Calculated properties

cubic Pt1 Sb1 Y1 (space group F4̄3m, no. 216)
functional: r2SCAN
net magnetization: 0.00 μB/atom

tetragonal Al1 Li1 O1 Y2 (space group P4/mmm, no. 123), (101)-oriented surface
functional: r2SCAN
E_surf: 1.37 J/m²

Pt2CuIn (space group P4/mmm)
functional: r2SCAN
ΔE_f: -0.43 eV/atom

orthorhombic La1 Rh1 Sb1 (space group Pnma, no. 62)
functional: r2SCAN
modulus of rigidity: 38 GPa
Young modulus: 100 GPa

K2GeOS2 (space group C2/m)
functional: r2SCAN
mass density: 2.50 g/cc
ΔE vs. competing phases: 11 meV atom⁻¹
cohesive energy per atom: 3.79 eV/atom

cubic La2O3 (space group Ia-3)
functional: r2SCAN+U
theoretical E_g: 3.88 eV
expt.: La2O3 (C-form, Ia-3): optical gap 5.6 eV (film, onset of strong absorption, UV absorption edge)

cubic Ag1 Li2 Sb1 (space group F4̄3m, no. 216)
functional: r2SCAN+rVV10
ΔE_f: -0.49 eV/atom

triclinic Li2 O4 Rb2 Si1 (space group P1̄, no. 2)
functional: r2SCAN
net magnetization: 0.00 μB/atom

half-Heusler NbRuSb (space group F-43m)
functional: r2SCAN
theoretical E_g: 0.57 eV

rhombohedral Mg3 Tl1 Y4 (space group R3̄m, no. 166), (101̄0)-oriented surface
functional: r2SCAN
work function: 3.27 eV

BaIn4Te7 (space group Pmn21), (101) surface
functional: r2SCAN
E_surf: 0.29 J/m²

cubic Bi1 In1 (space group Pm3̄m, no. 221)
functional: r2SCAN
mass density: 9.23 g/cc
ΔE vs. competing phases: 195 meV atom⁻¹
cohesive energy per atom: 2.23 eV/atom
density of states at the Fermi energy: 0.53 per eV per atom

orthorhombic Al2 O3 (space group Cmc2₁, no. 36)
functional: the RPA on formation and cohesion (on r2SCAN's orbitals)
compound formation energy from RPA total energies: -3.30 eV/atom
RPA cohesive energy: 6.06 eV/atom
expt.: Al2 O3 (phase not stated): formation enthalpy -1676 kJ/mol, or -3.474 eV/atom (298.15 K), cohesive energy 3076 kJ/mol (298.15 K, enthalpy of atomisation at 298 K)

spinel MnFe₂O₄
functional: G₀W₀@HSE06
smallest same-spin direct gap from G0W0 on top of HSE06: 2.36 eV
CBM spin splitting ΔE_CBM (G₀W₀/HSE06): 2.07 eV
G₀W₀(HSE06) fundamental gap: 2.36 eV
VBM exchange splitting ΔE_ex (G₀W₀/HSE06): 1.06 eV
expt.: MnFe2O4 (Fd-3m): optical gap 1.5 eV (nanostructure, 6 nm, diffuse reflectance)

hexagonal C2 Th3 Tl1 (space group P6₃/mmc, no. 194)
functional: r2SCAN
V/N: 23.6 Å³/atom

Ge2V2O7 (space group C2/c)
functional: r2SCAN+U
theoretical E_g: 1.96 eV

orthorhombic In1 Sc1 Te3 (space group Cmc2₁, no. 36)
functional: r2SCAN+rVV10
ΔE_f: -0.91 eV/atom

Cu3NbO4 (space group I-42m), (110) surface
functional: r2SCAN
E_surf: 0.23 J/m²

orthorhombic Ag1 In1 S4 Sn1 (space group Imma, no. 74)
functional: r2SCAN
bulk modulus: 71 GPa

hexagonal Al1 C4 Ti8 (space group P6₃/mmc, no. 194), (0001)-oriented surface
functional: r2SCAN
work function: 4.65 eV

cubic O3 Sb2 (space group Fd3̄m, no. 227)
functional: r2SCAN
theoretical smallest valence-to-conduction band separation at the same k-point: 3.86 eV
expt.: O3 Sb2 (orthorhombic, Pccn): optical gap 3.3 eV

orthorhombic Pt1 Si1 Ta1 (space group Pnma, no. 62)
functional: r2SCAN
modulus of rigidity: 82 GPa
Young modulus: 222 GPa

YTl (space group Cmcm), no spin
functional: r2SCAN
mass density: 8.57 g/cc
density of states at the Fermi energy: 0.749 per eV per atom

orthorhombic Ba2 Cd1 Te3 (space group Pnma, no. 62)
functional: HSE06
theoretical smallest valence-to-conduction band separation at the same k-point: 2.20 eV